As measured, Se (P3221) has a volume of 27.10 Å³/atom (diffraction).
Q: What does PET-MAD-S 1.6 (machine-learned potential) give for trigonal Se (P3221)?
A: The volume is 31.3 Å³/atom.

Task: estimate the CHGNet 0.3.0 (machine-learned potential) result for BaLaO6PPb (No. 216).
Answer: volume 14.0 Å³/atom

Q: What does rigid-ion Morse (force field) give for Ba2SrTi3O9 (barium strontium titanium oxide) (No. 65) (uniaxially strained by -1.6% along [100])?
A: The volume is 12.5 Å³/atom.

Experiment gives AlF3 (R-3c) at ambient pressure a volume of 10.92 Å³/atom (diffraction).
Task: estimate the PET-OMAD-S+D3(BJ) (machine-learned potential) result for alpha-AlF3 (R-3c) (at 4 GPa).
Answer: volume 9.8 Å³/atom

Q: What does PET-OMAD-S (machine-learned potential) give for ZrTa3Si4 (zirconium tantalum silicide) (No. 25) (external pressure of 12 GPa) (remark: doubtful: it relaxed to a cell whose proportions differ from the given one's by over 8%)?
A: The volume is 15.1 Å³/atom.

Task: estimate the r²SCAN result for MgHgTe2 (magnesium mercury telluride) (No. 166).
Answer: volume 27.7 Å³/atom

Task: estimate the PET-OMAD-S (machine-learned potential) result for Mg4IBr7 (Cm).
Answer: volume 26.7 Å³/atom

Q: What does PET-MAD-S 1.6 (machine-learned potential) give for Cd4SSeTe2 (No. 6)?
A: The volume is 31.0 Å³/atom.

Q: What does SevenNet-l3i5 (machine-learned potential) give for GeSi2 (No. 12) (uniaxially strained by +1.5% along [100])?
A: The volume is 21.6 Å³/atom.

Task: estimate the PET-OMat-S (machine-learned potential) result for Br6SbTl3 (No. 225) (external pressure of 6 GPa).
Answer: volume 33.0 Å³/atom

Task: estimate the PBE+U result for Gd4NiGa12 (Im-3m).
Answer: volume 19.0 Å³/atom

Task: estimate the PBEsol result for Sn2GeSiO8 (I-4) (+1.6% biaxial strain in the (110) plane).
Answer: volume 10.3 Å³/atom